Computed values

Experiment gives Ti (P63/mmc) a volume of 17.66 Å³/atom (diffraction).
Task: estimate the MACE-MPA-0 (machine-learned potential) result for Ti [Fm-3m].
Answer: volume 17.4 Å³/atom

Task: estimate the PBEsol result for a (0 1 0)-oriented surface of orthorhombic NbWMoC3 [Amm2, #38] (t_film = 7.4 Å) (remark: doubtful: it includes the strain energy of another functional's geometry).
Answer: surface energy 3.41 J/m2

Task: estimate the PBE result for a (0 1 0)-oriented surface of orthorhombic TaWSi4 [Cmmm, #65] (t_film = 15.9 Å).
Answer: work function 4.42 eV

Task: estimate the MACE-MPA-0+D3(BJ) (machine-learned potential) result for trigonal SnPb2Si3Ge6 [P31m, #157].
Answer: lowest optical phonon at the zone centre (negative if imaginary) 58.74 cm⁻¹

Q: What does PBE+D3(BJ) give for As incorporated on the S sublattice (next to 3 Ta) in trigonal TaMoS2Se2 [P3m1, #156] (1-in-8 replacement)?
A: The lattice constant a is 3.291 Å, the lattice constant c is 12.34 Å, the mean distance from the doped site to its 3 nearest neighbours is 2.579 Å and the change in volume per atom is 0.343 %.

Q: What does PBE+D3(BJ) give for the (110) surface of Ba2AgSb [Fm-3m] (14.8 Å film)?
A: The electron affinity is 2.15 eV.

Task: estimate the PBE result for the (11-20) surface of SnZnSeTe [R3m] (8.1 Å film).
Answer: ionization energy 4.99 eV

Task: estimate the r2SCAN result for neutral Na on the Lu site in cubic Na3CaLuSe4 [P-43m, #215] (36-site supercell, all Δμ = 0 relative to the elemental phases) (remark: doubtful: it includes the strain energy of another functional's geometry).
Answer: defect formation energy 4.95 eV

Task: estimate the r2SCAN+D3(BJ) result for monoclinic WMoS2Se2 [Pm, #6].
Answer: volume 19.3 Å³/atom

Q: What does r2SCAN+SOC give for tetragonal RuCuAl4 [P4/nmm, #129] (remark: doubtful: it includes the strain energy of another functional's geometry)?
A: The energy of formation is -0.28 eV/atom.

Experimentally, LaNi2Ge2 (I4/mmm) has a = 4.187, c = 9.918 Å (CeAl2Ga2 type).
Q: What does r2SCAN give for tetragonal LaNi2Ge2 [I4/mmm, #139]?
A: The lattice constant a is 4.186 Å, the lattice constant c is 9.874 Å, the density is 7.708 g/cm³, the mean distance to the nearest neighbour is 2.547 Å and the shortest distance between two atoms is 2.375 Å.

Task: estimate the r2SCAN result for Ga incorporated on the Si sublattice in hexagonal ordered Sn1.5Si1.5N4 [P-6, #174] (1-in-6 replacement).
Answer: lattice constant a 8.314 Å, lattice constant c 3.173 Å, mean distance from the doped site to its 4 nearest neighbours 1.922 Å and change in volume per atom 2.455 %

Q: What does PET-MAD-S 1.6+D3(BJ) (machine-learned potential) give for monoclinic In2Ga2PAs3 [C2, #5]?
A: The energy of formation is -0.40 eV/atom.

Task: estimate the PBE result for a (10-10)-oriented surface of rhombohedral gallium fluoride (t_film = 7.2 Å) (remark: doubtful: it includes the strain energy of another functional's geometry).
Answer: surface energy 0.61 J/m2

Q: What does PET-OMat-S (machine-learned potential) give for Ge substituting for Bi in LiBi [P4/mmm] (1 in 16)?
A: The substitution energy is 0.40 eV.

Q: What does PBEsol give for an isolated sheet of CuTe (copper monotelluride)?
A: The lattice constant a is 3.183 Å, the lattice constant b is 3.963 Å and the height between the outermost atoms is 3.816 Å.

Task: estimate the LDA result for an isolated sheet of trigonal HfO2 (hafnia) [P-3m1, #164] (3L).
Answer: ionization energy 8.15 eV

Q: What does PBEsol give for rhombohedral Mg2SnGeO6 [R3, #146]?
A: The static permittivity is 12.1.

Q: What does PBE+D3(BJ) give for an isolated sheet of monoclinic In6Te2Se3S [Cm, #8] (thickness 1 layer)?
A: The theoretical smallest direct gap is 1.559 eV.

Task: estimate the PBE result for neutral In on the As site (next to 4 Ga) in monoclinic In3Ga4As3Sb4 [Cm, #8] (supercell of 42 atoms) (remark: doubtful).
Answer: net spin moment of the cell 0.351 μB and largest spin moment on one atom 0.024 μB

Task: estimate the r2SCAN result for orthorhombic NiIn4 [Ccce, #68].
Answer: density of states within about 0.2 eV of the Fermi level 0.474 states/eV per atom

Q: What does RPBE give for a thin (100)-oriented layer of TaW (film thickness ~10 Å)?
A: The work function is 3.87 eV.

Task: estimate the PBEsol result for ScIn3O6 [R3].
Answer: elastic constant C44 65.45 GPa, Poisson's ratio (Hill average) 0.328, longitudinal speed of sound in a polycrystal 6.339 km/s, transverse speed of sound in a polycrystal 3.206 km/s and elastic Debye temperature 461.6 K

Task: estimate the PBE+D3 result for S incorporated on the As sublattice in rhombohedral ordered AlP0.5As0.5 [R3m, #160] (1-in-7 replacement) (remark: doubtful: it includes the strain energy of another functional's geometry).
Answer: substitution energy -0.27 eV

Task: estimate the PBE result for a neutral Nb vacancy (3-fold site) in NaLiNb2O6 [R3] (40-atom cell, from the pure elements).
Answer: defect formation energy 14.24 eV

Task: estimate the PBEsol result for Mn incorporated on the Ti sublattice in orthorhombic TiW [Cmmm, #65] (1-in-16 replacement).
Answer: density of states within about 0.4 eV of the Fermi level 1.161 states/eV per atom

Task: estimate the LDA result for a (110) film of AuInSn2 (about 7 Å thick (on the ordered crystal's own axes), with Ag for the outermost In) (remark: doubtful).
Answer: density of states within about 0.2 eV of the Fermi level 0.479 states/eV per atom

Q: What does PBEsol give for Sn incorporated on the P sublattice (site 1 of 3) in rhombohedral ordered GaP0.75As0.25 [R3m, #160] (1-in-12 replacement)?
A: The substitution energy is 2.01 eV.

Q: What does r2SCAN give for the (11-20) surface of CuCrSe2 [R3m] (5.5 Å film)?
A: The density of states within about 0.2 eV of the Fermi level is 0.353 states/eV per atom, the spin polarisation near the Fermi level is 100 % and the largest spin moment on one atom is 3.368 μB.

Q: What does PBEsol give for a (11-20)-oriented surface of trigonal Cd3SSeTe [P3m1, #156] (t_film = 8.7 Å)?
A: The surface energy is 0.28 J/m2.

Task: estimate the r2SCAN+rVV10 result for the (001) surface of Pd2Ga [Pnma] (15.6 Å film).
Answer: density of states within about 0.2 eV of the Fermi level 0.363 states/eV per atom

Q: What does HSE06@PBE give for a (1 0 0)-oriented surface of orthorhombic Ga3Al2P2As3 [Imm2, #44] (t_film = 8.0 Å) (remark: doubtful: the k-points may have missed a band edge, or a crossing of bands)?
A: The electron affinity is 3.82 eV.